NiMo$_2$ [P-3m1] | GGA-PBEsol | resistivity times mean free path, ρλ (along c): 12.31 10⁻¹⁶ Ω m²
FeAsS [P21/c], -3% biaxial strain in the (100) plane | r²SCAN (remark: doubtful) | computed smallest direct gap: 0.987 eV [lab value: unstrained FeAsS (P21/c): band gap = 0.78 eV]
alpha-cristobalite AlPO$_4$ | r²SCAN | energy relative to the P3121 structure: 6.45 meV/atom
TiCoGe [P-62m] | PET-OMat-S (machine-learned potential) | volume: 13.8 Å³ per atom
RuCo5 [P2/m] | GGA-PBE | net moment: 1.40 μB per atom
Pb$_2$ZnI$_6$ [P3m1] | PBEsol+D3 | mean electron mass: 0.43 electron masses
Cd3Se2Te [Cmc21], -3.6% uniaxial strain along [100], other dimensions held | HSE06@PBE | computed smallest direct gap: 1.438 eV
SnSiO4 [P2], +1.5% uniaxial strain along [010] | GGA-PBE (remark: doubtful) | hole mass (harmonic mean over directions): 5.542 m_e
epsilon-Ag$_3$Sn, biaxial ε$_∥$ = +0.8%, (010) plane | PW91 | density of states within about 0.2 eV of the Fermi level: 0.281 states/eV per atom
MgTe [P63mc], +3% uniaxial strain along [11-20] | PET-OMat-S (machine-learned potential) | volume: 34.8 Å³ per atom
A15 V$_3$Si | r²SCAN | volume: 12.8 Å³ per atom [lab value: volume = 13.03 Å³/atom (diffraction)]
TiNiGeSi [Pmn21] | GGA-PBE | volume: 14.0 Å³ per atom
Ti2TaMoSi4 [Pmm2] | GGA-PBE | density of states within about 0.2 eV of the Fermi level: 0.438 states/eV per atom
PtCu$_5$ [C2/m], ε_[001] = -0.5%, uniaxial | LDA | density of states within about 0.2 eV of the Fermi level: 0.321 states/eV per atom
PdCo$_5$GeSi$_5$ [Pmm2] | WC | density of states within about 0.4 eV of the Fermi level: 0.611 states/eV per atom | spin polarisation near the Fermi level: -17.40 % | largest spin moment on one atom: 0.507 μB
TiTaSi2 [Pm] | GGA-PBEsol (remark: doubtful: it includes the strain energy of another functional's geometry) | energy of formation: -0.46 eV per atom